| Crystal | Symmetry | measured | Method | Average volume per atom [Å^3/atom] |
|---|---|---|---|---|
| tetragonal SrCuGa2Al intermetallic | I-4m2 | - | r2SCAN | 19.7 |
| cubic MnIrSn intermetallic | F-43m | volume 19.69 Å³/atom (diffraction) | PBEsol | 18.6 |